Computed values

With hybrid DFT (HSE06), we obtain for the (010) surface plane of Ba6PtS5 [C2/m] (6.7 Å thick) a calculated band-gap energy of 1.7 eV.
Calculations on a neutral P vacancy (site 2 of 4) in InGaPAs [R3m] (48-atom cell) with vdW-DF-C09 (remark: doubtful: the moment doesn't fit the electron count, so bands are partly filled on this k-mesh) yield a net spin magnetic moment per cell of 0.791 μB and a largest local magnetic moment (spin contribution) of 0.167 μB.
Calculations on tin selenide [I4/mmm] with mBEEF (remark: doubtful: the gap is so narrow that the bands may be crossed or inverted) yield a calculated minimum vertical band gap of 0.931 eV. Measurements on SnSe (orthorhombic, Pnma) find a smallest direct gap of 1.2 eV (300 K).
Calculations on the (110) surface plane of AuCu3 [Pmmm] (6.4 Å thick) with DFT (r2SCAN) yield a ⟨d_NN⟩ of 2.533 Å, a height difference between the highest and lowest nuclei in the film of 4.466 Å and a shortest interatomic distance of 2.489 Å.
With hybrid DFT (HSE06), we obtain for stannite copper cadmium germanium selenide a calculated band-gap energy of 0.9 eV. Experimentally, it has a band gap of 1.2 eV (tetragonal stannite, single crystal, 300 K, optical absorption).
With hybrid DFT (HSE06), we obtain for the (001) surface of SrAgVTe3 [P21/m] (9.4 Å film) (remark: doubtful: it includes the strain energy of another functional's geometry) a surface energy of 0.3 J/m².
Calculations on arsenic-site sulfur in ZB indium arsenide (1-in-16 replacement) with DFT (LDA) (remark: doubtful: it includes the strain energy of another functional's geometry) yield a substitution energy of -0.4 eV.
Calculations on tantalum-site aluminum in M-type lutetium tantalate [C2/c] (1-in-4 replacement) with DFT (PBEsol) yield a net spin magnetic moment per cell of 2 μB and a largest local magnetic moment (spin contribution) of 0.436 μB.